orthorhombic Na2HgBr3Cl (Amm2, No. 38) by DFT (PBEsol) => volume 28.5 Å³/atom
AuNi2Zn (I-4m2) by DFT (r2SCAN) => volume 12.8 Å³/atom
trigonal SrGaPO (P3m1, No. 156) by DFT (PBEsol) (remark: without LO-TO splitting) => top optical phonon 554 cm-1
tetragonal Mo5RhAl2 (P-4m2, No. 115) by r²SCAN+SOC => density of states within about 0.2 eV of the Fermi level 0.702 states/eV per atom
Ru7Rh (P-6m2) by WC => density of states within about 0.2 eV of the Fermi level 0.818 states/eV per atom
monoclinic CoPb2I6 (C2/m, No. 12) by DFT (r2SCAN) => net moment 0.33 μB/atom
rhombohedral Mg2Pd3Sn2 (R3m, No. 160) by DFT (PBEsol) => computed band gap 0.00 eV
TiPt2S2Se4 (P3m1), at 4 GPa by HISS => computed band gap 0.00 eV
rhombohedral Rb4MgP2 (R-3m, No. 166) by SevenNet-0 (machine-learned potential) => lowest optical phonon at the zone centre (negative if imaginary) 38.25 cm⁻¹
trigonal AgAuAl2O4 (P-3m1, No. 164), 2 + 2 superlattice by DFT (r2SCAN) => volume 11.1 Å³/atom
tetragonal Ru2Cu (I4/mmm, No. 139) by MACE-MPA-0 (machine-learned potential) => volume 13.3 Å³/atom
La2RhZnC (P4/mmm) by hybrid DFT (HSE06) => volume 22.2 Å³/atom
trigonal Cu2HfP2 (P-3m1, No. 164) by DFT (r2SCAN) => lattice constant a 3.781 Å, lattice constant c 6.135 Å, density 8.033 g/cm³, mean distance to the nearest neighbour 2.371 Å, shortest distance from Cu to its first shell of neighbours 2.299 Å, longest distance from Cu to its first shell of neighbours 2.381 Å; vs expt.: a = 3.799, c = 6.16 Å (powder)
rhombohedral B2AsSb (R3m, No. 160), +3% uniaxial strain along [1-100] by DFT (PBEsol) => lowest optical phonon at the zone centre (negative if imaginary) 108.1 cm⁻¹, mean lattice thermal conductivity at 300 K 242.0 W/(m K), lattice thermal conductivity across the c axis at 300 K 276.9 W/(m K), lattice thermal conductivity along the c axis at 300 K 172.2 W/(m K), mean lattice thermal conductivity at 300 K with a single isotope of each element 299.4 W/(m K)
rhombohedral Ga6ScAlO12 (R-3, No. 148) by WC => mean electron mass 0.27 m_e
delafossite PdCoO2 (R-3m, No. 166), +2.4% biaxial strain in the (0001) plane, other dimensions held by PET-MAD-S 1.6 (machine-learned potential) => lowest optical phonon at the zone centre (negative if imaginary) 152.7 cm⁻¹
trigonal CaBiAsO6 (P312, No. 149), -1% biaxial strain in the (11-20) plane by DFT (r2SCAN) => lattice constant c 4.976 Å, density 5.991 g/cm³, mean distance to the nearest neighbour 1.933 Å, shortest distance from Ca to its first shell of neighbours 2.374 Å, longest distance from Ca to its first shell of neighbours 2.392 Å, strain normal to the (11-20) plane 0.736 %
rhombohedral AuPbAs (R3m, No. 160) by evGW0@r²SCAN => computed smallest direct gap 0.788 eV
PbCd2S3 (Imm2), +4.5% uniaxial strain along [001] by MACE-MPA-0 (machine-learned potential) => volume 29.4 Å³/atom
monoclinic Nb4InGa (C2/m, No. 12) by hybrid DFT (HSE06) => volume 18.1 Å³/atom
orthorhombic Lu4CS2 (Cmmm, No. 65) by SevenNet-l3i5 (machine-learned potential) => energy of formation -1.21 eV/atom
trigonal Zr2TaC3 (P-3m1, No. 164) by DFT (r2SCAN) => density of states within about 0.2 eV of the Fermi level 0.233 states/eV per atom
2-MnP4, +2% biaxial strain in the (010) plane by DFT (PBEsol) => computed band gap 0.41 eV; vs expt.: unstrained MnP4 (monoclinic 8-layer (8L), C2/c): band gap = 0.28 eV (single crystal, thermal gap, twice the resistivity activation energy, resistivity vs temperature)
tetragonal CsKAl2Pb2 (P4mm, No. 99), on the lattice of CsKIn2Pb2 by DFT (PBEsol) (remark: doubtful) => density of states within about 0.2 eV of the Fermi level 0.351 states/eV per atom
tetragonal Ag2CaSnS4 (I-42m, No. 121) by DFT (r2SCAN) => volume 25.6 Å³/atom
cubic TlTaF6 (Fm-3m, No. 225) by DFT (PBEsol) => volume 25.7 Å³/atom
monoclinic TlScCl2F4 (C2/m, No. 12) by DFT (PBEsol) => shear modulus (Hill average) 17.36 GPa, Young's modulus (Hill average) 39.18 GPa, Poisson's ratio (Hill average) 0.128, longitudinal speed of sound in a polycrystal 3.012 km/s, transverse speed of sound in a polycrystal 1.967 km/s
AlIn2AuO6 (P-1) by MACE-MPA-0 (machine-learned potential) (remark: without LO-TO splitting) => top optical phonon 629 cm-1
cubic KNaTa2O6 (Fm-3m, No. 225), -3% biaxial strain in the (001) plane by DFT (LDA) => computed band gap 2.19 eV
tetragonal PbCdZn6Se8 (P-42m, No. 111) by hybrid DFT (HSE06) => computed band gap 1.00 eV
TaAg2Ga3 (P4mm) by hybrid DFT (HSE06) => computed band gap 0.00 eV
monoclinic Cs3KRb2Au3Cl3 (Cm, No. 8) by r²SCAN+D3(BJ) => static permittivity 5.5